{"compound": "Ca1 Pb3 Se4", "space_group": "Pm-3m, #221", "method": "vdW-DF-C09", "mixing enthalpy with respect to Fm-3m CaSe and Fm-3m PbSe [meV atom⁻¹]": 10.63}
{"compound": "MoRuCo2", "space_group": "P4/mmm", "method": "SevenNet-l3i5 (machine-learned potential)", "cell volume per atom [A^3/atom]": 13}
{"compound": "B2 LiMg", "space_group": "Pm-3m, #221", "method": "GGA-PBEsol", "remark": "doubtful", "Fermi velocity averaged over the Fermi surface [10⁵ m/s]": 8.981}
{"compound": "Al2 As1 In1 P2", "space_group": "I-4m2, #119", "method": "PBEsol+D3", "E_f [eV atom⁻¹]": -0.4}
{"compound": "cadmium dolomite (CdMgC₂O₆)", "method": "GGA-PBEsol", "lowest zone-centre optic mode frequency (negative when imaginary) [cm-1]": 132.2, "orientation-averaged phonon thermal conductivity at room temperature [W m-1 K-1]": 5.768, "κL (⊥ c, 300 K) [W m-1 K-1]": 6.106, "c-axis phonon thermal conductivity κph at room temperature [W m-1 K-1]": 5.091, "Tr(κL)/3 at room temperature with zero isotopic mass variance [W m-1 K-1]": 5.834}
{"compound": "Ag1 Au2 In1", "space_group": "P3m1, #156", "method": "GGA-PBEsol", "Fermi velocity averaged over the Fermi surface [10⁵ m/s]": 10.32, "Hill-averaged shear modulus GH [GPa]": 19.57, "E_VRH [GPa]": 55.51, "C11 [GPa]": 122.0, "C12 [GPa]": 99.36, "C13 [GPa]": 107.7}
{"compound": "2H delafossite AgInO₂", "method": "GGA-PBE", "cell volume per atom [A^3/atom]": 16, "experiment": "AgInO2 (R-3m): volume 14.63 Å³/atom (diffraction)"}
{"compound": "C1 Ru1 Ti1 W1", "space_group": "P-6m2, #187", "method": "r²SCAN", "cell volume per atom [A^3/atom]": 13}
{"compound": "Al1 Li1 Si1", "space_group": "F-43m, #216", "system": "+1% biaxial strain in the (110) plane", "method": "PBEsol+D3(BJ)", "strain energy [meV atom⁻¹]": 1.692, "avg. in-plane stress (+ = tension) [GPa]": 1.615}
{"compound": "Cu2 O1", "space_group": "Pn-3m, #224", "system": "+1.5% biaxial strain in the (001) plane, other dimensions held", "method": "WC", "calculated bandgap energy [eV]": 0.5, "experiment": "unstrained Cu2 O1 (Pn-3m): band gap 2.17 eV (0 K, direct)"}
{"compound": "Mo2 Ta1 W1", "space_group": "Fm-3m, #225", "method": "GGA-PBEsol", "remark": "doubtful", "Fermi velocity averaged over the Fermi surface [10⁵ m/s]": 7.348}
{"compound": "Al2 In1 Sc1", "space_group": "P4/mmm, #123", "method": "PET-OMAD-S (machine-learned potential)", "Hill-averaged shear modulus GH [GPa]": 47.21, "E_VRH [GPa]": 117.6, "maximum zone-centre phonon frequency ω_max of the modelled cell [cm-1]": 298.0, "mixing enthalpy with respect to Pm-3m ScAl₃ and Pm-3m ScIn₃ [meV atom⁻¹]": 42.48, "Voigt-Reuss-Hill Poisson ratio ν_VRH": 0.245, "polycrystalline longitudinal elastic wave velocity vl [km s⁻¹]": 5.406}
{"compound": "Cu3 Rh1", "space_group": "Pm-3m, #221", "method": "GGA-PBEsol", "N(E) within ~0.4 eV of EF [states/eV per atom]": 0.803, "maximum zone-centre phonon frequency ω_max of the modelled cell [cm-1]": 260.0, "alloy formation energy referenced to the Fm-3m phases of rhodium and copper [meV atom⁻¹]": 61.39}
{"compound": "rhombohedral perovskite LaAlO₃", "method": "GGA-PBEsol", "remark": "without LO-TO splitting", "ω_max(Γ) [cm-1]": 754}
{"compound": "Mg2 Si1", "space_group": "Fm-3m, #225", "system": "-0.75% biaxial strain in the (001) plane", "method": "PBEsol+D3(BJ)", "lowest zone-centre optic mode frequency (negative when imaginary) [cm-1]": 287.2}
{"compound": "C3 Hf2 Ta1", "space_group": "P-3m1, #164", "method": "PET-OMat-S (machine-learned potential)", "Hill-averaged shear modulus GH [GPa]": 185.4, "E_VRH [GPa]": 447.6, "C11 [GPa]": 494.4, "C12 [GPa]": 126.2, "C13 [GPa]": 145.4, "C33 [GPa]": 471.6}
{"compound": "D022 TaAl₃", "system": "-3.6% biaxial strain in the (110) plane", "method": "r²SCAN", "remark": "doubtful", "electron-phonon coupling strength λ": 0.092, "electronic MFP λe (T = 300 K) [nm]": 44.88}
{"compound": "Li2 Na1 O6 Rh3", "space_group": "C2/m, #12", "method": "GGA-PBEsol", "E_f [eV atom⁻¹]": -1.3}
{"compound": "wurtzite BP", "method": "PBE0@PBE", "calculated smallest valence-to-conduction band gap at the same k-point [eV]": 4.264, "experiment": "BP (F-43m): smallest direct gap 4.25 eV (film, photo- and electroreflectance)"}
{"compound": "hexagonal TaB₂", "method": "GGA-PBE", "N(E) within ~0.2 eV of EF [states/eV per atom]": 0.324, "Fermi velocity averaged over the Fermi surface [10⁵ m/s]": 8.857, "polarization-averaged intraband plasma energy [eV]": 9.229, "intraband plasma energy for polarisation parallel to the basal plane [eV]": 9.112, "Drude plasma energy ħω_p along the c axis [eV]": 9.459, "ρ × λ (directional average) [10⁻¹⁶ Ω m²]": 5.696}
{"compound": "Ga1 N2 Sc1", "space_group": "R-3m, #166", "system": "-1% biaxial strain in the (0001) plane", "method": "GGA-PBEsol", "cell volume per atom [A^3/atom]": 10}
{"compound": "fluorite-type CoSi2", "space_group": "Fm-3m", "system": "+2% uniaxial strain along [110]", "method": "GFN1-xTB (tight binding)", "remark": "without LO-TO splitting", "ω_max(Γ) [cm-1]": 338}
{"compound": "rock-salt CaS", "system": "at 1 GPa", "method": "PBE+D3(BJ)", "cell volume per atom [A^3/atom]": 22, "experiment": "CaS (Fm-3m) at ambient pressure: volume 23.03 Å³/atom (diffraction)"}
{"compound": "rhombohedral Sb", "space_group": "R-3m", "system": "+1% biaxial strain in the (10-10) plane", "method": "r²SCAN", "ρ × λ (directional average) [10⁻¹⁶ Ω m²]": 127.4, "strain energy [meV atom⁻¹]": 1.183, "avg. in-plane stress (+ = tension) [GPa]": 0.559}
{"compound": "cubic BaF2", "space_group": "Fm-3m", "system": "at 8 GPa", "method": "DFT-LDA", "cell volume per atom [A^3/atom]": 17, "experiment": "BaF2 (Fm-3m) at ambient pressure: volume 19.86 Å³/atom (diffraction)"}
{"compound": "cubic Li₂S", "system": "-1.2% biaxial strain in the (111) plane", "method": "GGA-PBEsol", "Voigt-Reuss-Hill Poisson ratio ν_VRH": 0.195, "polycrystalline longitudinal elastic wave velocity vl [km s⁻¹]": 7.288, "transverse elastic wave velocity in the polycrystal [km s⁻¹]": 4.485, "elastic Debye temperature θD [K]": 600.2}
{"compound": "zincite (ZnO)", "system": "+1.2% biaxial strain in the (0001) plane", "method": "GGA-PBEsol", "orientationally averaged effective hole mass (harmonic average) [m₀]": 0.387, "strain energy [meV atom⁻¹]": 2.161, "avg. in-plane stress (+ = tension) [GPa]": 2.572, "experiment": "unstrained ZnO (wurtzite, P63mc): hole mass 0.59 m_e (single value)"}
{"compound": "face-centered cubic Au", "method": "MACE-MPA-0 (machine-learned potential)", "Hill-averaged shear modulus GH [GPa]": 19.48, "E_VRH [GPa]": 55.76, "C11 [GPa]": 151.0, "C12 [GPa]": 127.3, "C44 [GPa]": 27.17, "Voigt-Reuss-Hill Poisson ratio ν_VRH": 0.431, "experiment": "shear modulus 27 GPa (fcc), Young's modulus 79 GPa (annealed), C11 192.9 GPa (fcc, single crystal, 298 K, adiabatic), C12 157 GPa (single crystal, 298 K, adiabatic), C44 41.5 GPa (single crystal), Poisson's ratio 0.42 (fcc, as drawn)"}
{"compound": "C4 Hf1 Ta3", "space_group": "P4/mmm, #123", "method": "r²SCAN", "remark": "without LO-TO splitting", "ω_max(Γ) [cm-1]": 637}
{"compound": "γ-MoC", "space_group": "P-6m2, #187", "method": "PET-OMAD-S (machine-learned potential)", "C44 [GPa]": 210.7, "Voigt-Reuss-Hill Poisson ratio ν_VRH": 0.231, "polycrystalline longitudinal elastic wave velocity vl [km s⁻¹]": 8.293, "transverse elastic wave velocity in the polycrystal [km s⁻¹]": 4.905, "elastic Debye temperature θD [K]": 746.9, "experiment": "MoC (hexagonal): Poisson's ratio 0.204; MoC (phase not stated): Debye temperature 620 K"}
{"compound": "Mg1 S3 Zn2", "space_group": "I-4m2, #119", "method": "HSE06@PBE", "calculated bandgap energy [eV]": 3.7}
{"compound": "HgMg2S3", "space_group": "P3m1", "method": "GGA-PBEsol", "C13 [GPa]": 41.02, "C33 [GPa]": 89.96, "C44 [GPa]": 14.87, "Voigt-Reuss-Hill Poisson ratio ν_VRH": 0.368, "polycrystalline longitudinal elastic wave velocity vl [km s⁻¹]": 4.466, "transverse elastic wave velocity in the polycrystal [km s⁻¹]": 2.039}